{"formula": "CSi2", "sg": "I-4m2, No. 119", "xc": "DFT (PBEsol)", "volume per atom [A^3/atom]": 12.9}
{"formula": "B2PSb", "sg": "R3m, No. 160", "case": "+1% [11-20] uniaxial strain", "xc": "DFT (PBEsol)", "volume per atom [A^3/atom]": 14.7}
{"formula": "Ca3Zn", "sg": "Pm-3m, No. 221", "xc": "r2SCAN meta-GGA", "volume per atom [A^3/atom]": 32.4}
{"formula": "Sr2MgAl", "sg": "P4mm, No. 99", "xc": "DFT (PBEsol)", "volume per atom [A^3/atom]": 33.6}
{"formula": "Au3Al", "sg": "P-6m2, No. 187", "xc": "MACE-MPA-0 (machine-learned potential)", "volume per atom [A^3/atom]": 17.9}
{"formula": "Rb2YH5", "sg": "I4mm, No. 107", "xc": "WC", "volume per atom [A^3/atom]": 30.9}
{"formula": "Hf2Pt3Al", "sg": "R-3m, No. 166", "xc": "HSE12s+SOC", "volume per atom [A^3/atom]": 16.7}
{"formula": "InSe", "sg": "C2/m, No. 12", "xc": "rVV10", "volume per atom [A^3/atom]": 30.2}
{"formula": "Ga2AlNAs2", "sg": "I-4m2", "xc": "r2SCAN meta-GGA", "volume per atom [A^3/atom]": 18.4}
{"formula": "NbNi3", "sg": "Pmmn, No. 59", "case": "+1% [010] uniaxial strain", "xc": "r2SCAN+rVV10", "volume per atom [A^3/atom]": 12.0, "expt.": "unstrained NbNi3 (Pmmn): volume 12.44 Å³/atom (diffraction)"}
{"formula": "Sr2AgAl", "sg": "Fm-3m, No. 225", "xc": "r2SCAN-L", "volume per atom [A^3/atom]": 30.5}
{"formula": "Sc2ZrCu3", "sg": "P4/mmm, No. 123", "xc": "MACE-MPA-0 (machine-learned potential)", "volume per atom [A^3/atom]": 17.4}
{"formula": "NbAgCo2Ni2", "sg": "Imm2, No. 44", "xc": "r2SCAN meta-GGA", "remark": "doubtful", "volume per atom [A^3/atom]": 12.6}
{"formula": "γ-NaAlO2", "xc": "PET-MAD-S 1.6 (machine-learned potential)", "volume per atom [A^3/atom]": 12.4}
{"formula": "VPd2", "sg": "Immm, No. 71", "xc": "r2SCAN meta-GGA", "volume per atom [A^3/atom]": 14.1, "expt.": "volume 14.18 Å³/atom (diffraction)"}
{"formula": "CdO", "sg": "Fm-3m", "xc": "DFT (PBEsol)", "volume per atom [A^3/atom]": 12.9, "expt.": "volume 12.94 Å³/atom (diffraction)"}
{"formula": "ScAlN2", "sg": "P-4m2, No. 115", "case": "P = 4 GPa", "xc": "WC", "volume per atom [A^3/atom]": 12.0}
{"formula": "Ag2CaSnCl6", "sg": "R3, No. 146", "xc": "WC", "volume per atom [A^3/atom]": 25.9}
{"formula": "Y2BiO2", "sg": "I4/mmm, No. 139", "case": "ε_biax = +2.4% in the (100) plane", "xc": "r2SCAN+SOC", "volume per atom [A^3/atom]": 20.6}
{"formula": "CoSnF6", "sg": "R-3, No. 148", "xc": "DFT (PBEsol)", "volume per atom [A^3/atom]": 13.6, "expt.": "volume 13.65 Å³/atom (diffraction)"}
{"formula": "Mg2GeO4", "sg": "Imma, No. 74", "case": "+1% [001] uniaxial strain", "xc": "DFT (PBEsol)", "volume per atom [A^3/atom]": 10.4, "expt.": "unstrained Mg2GeO4 (Fd-3m): volume 10.01 Å³/atom (diffraction)"}
{"formula": "In2GaAl3P6", "sg": "P31m, No. 157", "xc": "DFT (PBEsol)", "volume per atom [A^3/atom]": 21.9}
{"formula": "Zn2Cu", "sg": "P4/nmm, No. 129", "case": "ε_biax = -3.6% in the (001) plane", "xc": "PET-OMat-S (machine-learned potential)", "volume per atom [A^3/atom]": 13.7}
{"formula": "WTi5C3N3", "sg": "P4mm, No. 99", "xc": "r2SCAN+SOC", "volume per atom [A^3/atom]": 9.9}